Simulation summary

hexagonal titanium diboride, (10-10) biaxial strain, ε = +2.4%
functional: DFT (PBEsol)
average DOS within approximately ±0.2 eV of the Fermi level: 0.137 states/eV per atom
strain energy E_s: 18.87 meV/atom
direction-averaged in-plane stress σ_ip (positive for tension): 14.34 GPa

cubic cerium dioxide, (111) biaxial strain, ε = +1%
functional: PBEsol+D3(BJ)
cell volume per atom: 13.1 A^3/atom
measured: unstrained CeO2 (Fm-3m): volume 13.20 Å³/atom (diffraction)

Bi2In2S5O (space group P1)
functional: DFT (PBEsol)
ΔE_f: -0.58 eV/atom

Li3AgBr2 (space group I4/mmm, No. 139)
functional: MS0
cell volume per atom: 20.6 A^3/atom